Computed values

We ran DFT-r2SCAN on Ta11PdSi24 in C2 and found that its net spin moment is 0.0 Bohr magnetons per atom.

We ran DFT-r2SCAN on the (02-21) face of Zn2Ni3SbO8 in C2/m and found that its γ_surf is 1.5 J m⁻².

We ran r²SCAN+rVV10 on La3Ga4Ge4 in P2/m and found that its B0 is 71 GPa.

When LiNi4Cu7 in P4mm is calculated with DFT-r2SCAN, the ΔEf is 0.0 eV per atom.

We ran RPBE on the (001) surface of YRh2Ge2 in I4/mmm and found that its DFT (RPBE) adsorption energy for O* is -1.244 eV.

When the (11-20) surface of Ti3Se4 in P63/m (slab: large) is calculated with DFT-r2SCAN, the r²SCAN adsorption energy of OH is -1.83 eV.

We ran DFT-r2SCAN on Ba2ZnGe2O7 in P-421m and found that its ΔEf is -2.4 eV per atom.

When the (10-12) face of Bi4SiSe7 in P-3m1 is calculated with r²SCAN+D4, the γ_surf is 0.4 J m⁻².

Experiment gives Ba2GaGeN (P21/m) a volume of 26.90 Å³/atom (diffraction). When Ba2GaGeN in P21/m is calculated with DFT-r2SCAN, the atomic volume is 27 Å^3/atom.

When the (010) face of post-perovskite CaIrO3 (slab: large) is calculated with RPBE, the DFT (RPBE) adsorption energy for H* is -0.54 eV, the RPBE Ead(CH3) is 1.22 eV and the DFT-RPBE adsorption energy of atomic hydrogen minus that of CH3 is -1.77 eV.

We ran DFT-r2SCAN on Ga2SnTe in I-42d and found that its computed bandgap is 0.3 eV.

When the (21-31) face of Ba2Mg15Al2 in R-3m is calculated with r²SCAN+rVV10, the γ_surf is 0.8 J m⁻².

When interstitial N in BaMg4Ga2 in Cmmm is calculated with DFT-r2SCAN, the N binding energy (one added atom) is 1.22 eV, the change in cell volume induced by one extra nitrogen atom is 1.3 Å³ and the change in the cell's net magnetic moment due to a single nitrogen interstitial is 0.00 Bohr magnetons.

When perovskite HoScO3 is calculated with DFT-r2SCAN, the elongation of the equilibrium morphology is 1.03, the flatness of the equilibrium crystal shape is 1.05, the percentage area of the main crystallographic form in the equilibrium habit is 64 %, the weighted surface energy of the Wulff shape is 1.42 J m⁻², the nanoparticle formation energy (size 5 nm) is -3.747 eV per atom and the equilibrium crystal shape (ECS) sphericity Ψ is 0.926.

When NbZn3Ga3 in R-3m is calculated with DFT-r2SCAN, the B0 is 106 GPa.

We ran DFT-r2SCAN on FeCo10B3 in Fm-3m and found that its ΔEf is -0.1 eV per atom.

When KCuZrS3 in Cmcm is calculated with DFT-r2SCAN, the net spin moment is 0.0 Bohr magnetons per atom.

We ran DFT-r2SCAN on the (201) face of Gd3CuO6 in Cmc21 (remark: may be polar) and found that its γ_surf is 1.1 J m⁻².

We ran B3LYP on Pb7PtZr8O24 in P1 and found that its net spin moment is 0.0 Bohr magnetons per atom.

We ran r²SCAN+rVV10 on HfNiAl in P-62m and found that its ρ is 9.55 g/cm3, its energy relative to competing phases is -65 meV per atom, its energy of cohesion is 5.78 eV per atom and its D(EF) is 0.32 per eV per atom.

We ran r²SCAN+rVV10 on the (100) face of SrAg2SiS4 in I222 and found that its γ_surf is 0.5 J m⁻².

When PbBiO(AsO4) in P-1 is calculated with DFT-r2SCAN, the ΔEf is -1.4 eV per atom.

When Ga4SnS4 in Pa-3 is calculated with DFT-r2SCAN, the electron DOS mass is 0.26 m₀, the DOS effective mass md* for holes is 2.31 m₀, the minimum energy separation to the next conduction band for states near the CBM is 0.19 eV, the electron effective mass in the lightest direction is 0.28 m₀, the largest principal value of the conduction-band effective mass tensor is 0.28 m₀ and the energy of the lowest opposite-spin conduction state above the conduction band minimum is 0.00 eV.

When SbAsTe3 in C2/m is calculated with DFT-HSE06, the computed direct gap Eg^dir is 0.64 eV.